First-principles data

PBEsol+U run on mercuric sulfate (space group F-43m) finished: electron effective mass m* = 0.45 mₑ
PET-OMAD-S (machine-learned potential) run on In2Ga3AlP6 (space group Cm) finished: Debye temperature from elastic wave velocities = 359.2 K
HSE03 run on K3Mo2O7I (space group P63/mmc) finished: calculated smallest direct gap = 3.633 eV
MACE-MPA-0 (machine-learned potential) run on rocksalt gallium phosphide finished: mean atomic volume = 16.8 Å³/atom; vs observed: GaP (F-43m): volume 20.24 Å³/atom (diffraction)
HSEsol run on HfZrSe4, sheet finished: calculated bandgap = 0.99 eV
PET-MAD-S 1.6 (machine-learned potential) run on GaSc5N6 (space group P-6m2) finished: lowest zone-center optical phonon frequency (negative if imaginary) = 129.0 cm-1
PBE run on WNiAl3 (space group I4mm) finished: unit cell dimension a = 3.139 Å, cell length c = 14.43 Å, theoretical density = 7.556 g cm⁻³, average nearest-neighbor distance ⟨d_NN⟩ = 2.601 Å, shortest Ni–neighbor distance in the first coordination shell = 2.531 Å, longest Ni bond length in the first coordination shell = 3.139 Å
r²SCAN run on SnNiF4 (space group C2/c) finished: maximum local spin moment = 1.760 Bohr magnetons
WC run on NbWAl6 (space group P4/mmm), at 4 GPa finished: mean density of states in a window of roughly ±0.2 eV centred on E_F = 0.442 states/eV per atom
PBEsol run on Co3Pt (space group Pm-3m) finished: lowest zone-center optical phonon frequency (negative if imaginary) = 117.6 cm-1
optB88-vdW run on MnZnO2 (space group Pmc21), -3% biaxial strain in the (001) plane, other dimensions held finished: magnetization M = 1.25 μB per atom
LDA run on cinnabar mercury telluride finished: harmonic average of the effective mass of holes over crystal directions = 0.946 mₑ; vs observed: HgTe (zincblende, F-43m): hole mass 0.4 m_e